DFT results

Cs₃Nb(O₂)₄ in I-42m
functional: r²SCAN
cell volume per atom: 19.1 Å^3/atom

HfNbCN in P4/mmm
functional: PBE
cell volume per atom: 11.6 Å^3/atom

Mg₇Si₃O₁₃ in P-43n
functional: r2SCAN+rVV10
cell volume per atom: 12.5 Å^3/atom

Rh₃ZnGa₂ in P-3m1
functional: r²SCAN
cell volume per atom: 13.4 Å^3/atom

Pb₃S₂I₂ in R-3m
functional: r2SCAN+rVV10
cell volume per atom: 32.3 Å^3/atom

Li₃Pd₂Pt in P-62m
functional: r²SCAN
cell volume per atom: 13.7 Å^3/atom

CsAu₂F₇ in Aea2
functional: r²SCAN
cell volume per atom: 19.0 Å^3/atom

CsIn₃SnAs₂ in Imm2, non-spin-polarized
functional: r²SCAN
cell volume per atom: 33.9 Å^3/atom

CaC2-type LuC₂
functional: r2SCANh
cell volume per atom: 12.7 Å^3/atom

PbO in P4/nmm
functional: r²SCAN
cell volume per atom: 21.3 Å^3/atom
expt.: volume = 19.83 Å³/atom (295 K, diffraction)

Hf₅SbTe₄ in Amm2
functional: rev-vdW-DF2
cell volume per atom: 23.4 Å^3/atom

TiMoC₂ in P6₃/mmc
functional: r²SCAN
cell volume per atom: 10.1 Å^3/atom